Ni5PtRh2 (space group I4/mmm); MACE-MPA-0 (machine-learned potential); shear modulus (Hill average) 96.51 GPa; Young's modulus (Hill average) 252.6 GPa; highest zone-centre vibration of the computed cell 254.4 cm⁻¹; Poisson's ratio (Hill average) 0.308; longitudinal speed of sound in a polycrystal 5.511 km/s; transverse speed of sound in a polycrystal 2.900 km/s
Sc2Pd2Zn (space group Immm); DFT (r2SCAN); electron-phonon coupling constant λ 0.442; electrons' mean free path at 300 K 5.046 nm
Cd4ZnSe5 (space group I-4m2); N12 (remark: without LO-TO splitting); top optical phonon 208 cm-1
NbCu2 (space group I4/mmm); DFT (r2SCAN); resistivity from phonons at 300 K (in the basal plane) 16.47 μΩ cm; resistivity from phonons at 300 K (along c) 23.40 μΩ cm; electron-phonon coupling constant λ 0.935; electrons' mean free path at 300 K 3.813 nm
NiSc (space group Pm-3m); DFT (LDA); volume 14.6 Å³/atom; vs measured: volume = 15.94 Å³/atom (diffraction)
ZnN6 (space group P21/c), -0.75% uniaxial strain along [010]; r²SCAN+D3(BJ); energy relative to the unstrained cell 0.063 meV/atom; uniaxial stress, positive in tension -0.134 GPa
NiPt3 (space group Pmmm); BLYP; density of states within about 0.2 eV of the Fermi level 1.770 states/eV per atom; mean Fermi velocity 2.712 10⁵ m/s; spin polarisation near the Fermi level -24.72 %; largest spin moment on one atom 0.623 μB
Na2LaScSeS3 (space group Pm); DFT (r2SCAN); hole mass (harmonic mean over directions) 0.678 m_e
InAlP2 (space group P3m1), under uniaxial strain of -1.5% in the [0001] direction; GFN1-xTB (tight binding); volume 23.6 Å³/atom
YAsO3 (space group R3m); PET-MAD-S 1.6 (machine-learned potential) (remark: without LO-TO splitting); top optical phonon 732 cm-1
SrAlGaGe2O8 (space group P3); WC (remark: doubtful: it includes the strain energy of another functional's geometry); energy of mixing from SrAl2Ge2O8 and SrGa2Ge2O8 in the P-3 structure 2.742 meV/atom
RhAsSe (space group P213), at 10 GPa; DFT (r2SCAN); volume 16.7 Å³/atom
InB3N4 (space group Cm); DFT (r2SCAN); shortest distance from N to its first shell of neighbours 1.467 Å; longest distance from N to its first shell of neighbours 1.605 Å
double perovskite NaLa2TaO6; hybrid DFT (HSE06); calculated smallest direct gap 5.848 eV
MnTiF6 (space group P-1); DFT (PBEsol); calculated band gap 1.15 eV
CsBiS2 (space group R3m); DFT (r2SCAN); volume 30.8 Å³/atom
WRu2In (space group P4/mmm); hybrid DFT (HSE06); bulk modulus 184 GPa
CoPdNi4 (space group P2/m); hybrid DFT (HSE06) (remark: doubtful: it relaxed to a cell whose proportions differ from the given one's by over 8%); net moment 0.96 μB/atom
Ta3Cu2 (space group I4/mmm); HSEsol; calculated band gap 0.00 eV
VTiSiC3 (space group P3m1); DFT (LDA); density of states within about 0.2 eV of the Fermi level 0.442 states/eV per atom
alpha-Ga2O3; HSEsol; calculated band gap 4.55 eV; vs measured: band gap = 5.1 eV (α, corundum)
Sn2GeSe2S (space group Cm); DFT (PBEsol); bulk modulus 45 GPa
CoNiCu8 (space group P2/m); DFT (r2SCAN) (remark: without LO-TO splitting); top optical phonon 270 cm-1
Ag2PbO2 (space group C2/c); DFT (PBEsol); mean distance from Pb to its 4 nearest neighbours 2.337 Å
Sr2P2O7 (space group C2/m); MACE-MPA-0 (machine-learned potential); bulk modulus 79 GPa
AgZrSe2 (space group P-3m1); hybrid DFT (HSE06); calculated band gap 0.00 eV
Al2In2PAsSb2 (space group Fmm2), under uniaxial strain of +2% in the [100] direction; DFT (r2SCAN); energy relative to the unstrained cell 2.917 meV/atom; uniaxial stress, positive in tension 1.654 GPa
GeSi3 (space group P-4m2); hybrid DFT (HSE06); calculated band gap 0.96 eV
Al2AsSb (space group P-4m2), (001) in-plane biaxial strain of +2.4%; r²SCANh; volume 26.5 Å³/atom
SiB (space group R3m); r²SCAN+SOC; density of states within about 0.2 eV of the Fermi level 0.213 states/eV per atom; mean Fermi velocity 13.33 10⁵ m/s
Sc5RuAl4 (space group P4/mmm); r²SCAN+D3(BJ); energy of formation -0.57 eV/atom
WMo3SSe7 (space group P3m1); r²SCAN+D3(BJ) (remark: without LO-TO splitting); top optical phonon 437 cm-1